First-principles data

According to HSE06+D3(BJ), In₃Se₂S in C2/m, No. 12 has a theoretical widest gap near the Fermi level of 1.819 eV and a theoretical gap between filled and empty levels of 1.819 eV. According to evGW0@r²SCAN, SnAg₂BeSe₄ in I-4, No. 82 has a theoretical widest gap near the Fermi level of 1.277 eV and a theoretical gap between filled and empty levels of 1.277 eV. At the HSE06 level, Rh₄Tl₄Cs₈BrCl₂₃ in P4mm, No. 99 shows a theoretical widest gap near the Fermi level of 2.873 eV and a theoretical gap between filled and empty levels of 2.873 eV. Experimentally, undoped Na4MgSi2Se6 (monoclinic, C2) has a band gap of 2.85 eV. At the r²SCAN level, a neutral Se-on-Na antisite (site 1 of 4) in Na4MgSi2Se6 in C2 (26-atom cell) shows a theoretical widest gap near the Fermi level of 0.877 eV and a theoretical gap between filled and empty levels of 0.271 eV. At the HSE12s level, V_{O} (q = 0) (site 3 of 7) in CrBaP₂O₇ in P-1, No. 2 (calculated in a cell of 44 atoms) shows a theoretical widest gap near the Fermi level of 5.101 eV, a theoretical gap between filled and empty levels of 5.101 eV, a net spin moment of the cell of 16 μB and a largest spin moment on one atom of 3.380 μB. At the HSE06 level, Zn substituting for Tl in Ra2TlTaO6 in Fm-3m (1 in 4) shows a theoretical widest gap near the Fermi level of 3.250 eV, a theoretical gap between filled and empty levels of 0.000 eV, a net spin moment of the cell of 1 μB and a largest spin moment on one atom of 0.090 μB. According to revM06, Hg_{Cd} (site 2 of 3) in Cd₇MgS₈ in P3m1, No. 156 (sublattice concentration 1/14) has a theoretical widest gap near the Fermi level of 3.643 eV and a theoretical gap between filled and empty levels of 3.643 eV. According to revPBE0, K-site Rb (next to 6 Br) in K5HBr4 in I4/mmm, #139 (1 out of 15) has a theoretical widest gap near the Fermi level of 5.049 eV and a theoretical gap between filled and empty levels of 5.049 eV. Experimentally, undoped La2Se3 (I-43d) has a band gap of 2.3 eV. At the r²SCAN+D3(BJ) level, V_{Se} (q = 0) (4-fold site) in La₂Se₃ in P2₁/m, No. 11 (calculated in a cell of 30 atoms) shows a theoretical widest gap near the Fermi level of 1.034 eV and a theoretical gap between filled and empty levels of 0.000 eV. According to r²SCAN+rVV10, a neutral Ni-on-Ge antisite in NiIn2GeO6 in R3 (40-atom cell) has a theoretical widest gap near the Fermi level of 0.931 eV and a theoretical gap between filled and empty levels of 0.931 eV. At the vdW-DF2 level, Ga substituting for Sc in Sc2ZnO4 in Fd-3m (1 in 8) shows a theoretical widest gap near the Fermi level of 3.282 eV and a theoretical gap between filled and empty levels of 3.282 eV. According to GGA-PBEsol, O substituting for F in Rb2PbZnF6 in Fm-3m (1 in 24) (remark: doubtful: the cell isn't fully relaxed) has a theoretical widest gap near the Fermi level of 3.057 eV and a theoretical gap between filled and empty levels of 0.000 eV. At the HSE06 level, a neutral Al interstitial in Ga7AlAs7Sb in R3m (48-atom cell) shows a theoretical widest gap near the Fermi level of 0.810 eV and a theoretical gap between filled and empty levels of 0.000 eV. According to GW (G0W0 from r²SCAN), AuNa₃K₂O₄ in C2/m, No. 12 has a theoretical widest gap near the Fermi level of 3.351 eV and a theoretical gap between filled and empty levels of 3.351 eV. At the mBJ level, Cl substituting for Te (next to 4 Hg) in HgZnSTe in P-4m2 (1 in 8) shows a theoretical widest gap near the Fermi level of 0.741 eV and a theoretical gap between filled and empty levels of 0.000 eV. According to GW (G0W0 from r²SCAN), FeK₂C₄O₄ in Fddd, No. 70 has a theoretical widest gap near the Fermi level of 5.847 eV and a theoretical gap between filled and empty levels of 5.847 eV. In experiments on ZnO (wurtzite, P63mc), the band gap is 3.2 eV. At the v2-sregTM level, ZnO in Pbca, No. 61 shows a theoretical widest gap near the Fermi level of 0.790 eV and a theoretical gap between filled and empty levels of 0.790 eV. According to HSE06, a neutral Ti vacancy (site 1 of 4) in Ti4Pt4Ge3Si in Cm (36-atom cell) has a theoretical widest gap near the Fermi level of 0.957 eV and a theoretical gap between filled and empty levels of 0.176 eV. As measured, undoped Cu2ZnGeS4 (stannite, I-42m) has a band gap of 2.25 eV (300 K, direct). At the r²SCAN level, In substituting for Ge in stannite Cu2ZnGeS4 in I-42m (1 in 5) shows a theoretical widest gap near the Fermi level of 0.795 eV and a theoretical gap between filled and empty levels of 0.000 eV. Experiment gives Ag2CO3 (P21/m) a band gap of 2.5 eV (monoclinic). According to HSE06, monoclinic Ag₂CO₃ has a theoretical widest gap near the Fermi level of 1.918 eV and a theoretical gap between filled and empty levels of 1.918 eV. At the r²SCAN+SOC level, Ge substituting for As in In4P3As in Pmm2 (1 in 4) shows a theoretical widest gap near the Fermi level of 0.570 eV and a theoretical gap between filled and empty levels of 0.000 eV. According to AM05, Si substituting for Ge in Ge2N2O in Cmc21 (1 in 16) has a theoretical widest gap near the Fermi level of 3.084 eV and a theoretical gap between filled and empty levels of 3.084 eV. Experiment gives MoZnO4 (P2/c) a band gap of 3.17 eV (powder, diffuse reflectance). At the HSE06 level, MoZnO₄ in P2/c, No. 13 shows a theoretical widest gap near the Fermi level of 3.559 eV and a theoretical gap between filled and empty levels of 3.559 eV. According to HSE06, V_{Te} (q = 0) (site 2 of 8) in Zn₅Cd₃Te₈ in R3m, No. 160 (calculated in a cell of 48 atoms) has a theoretical widest gap near the Fermi level of 1.549 eV and a theoretical gap between filled and empty levels of 1.549 eV.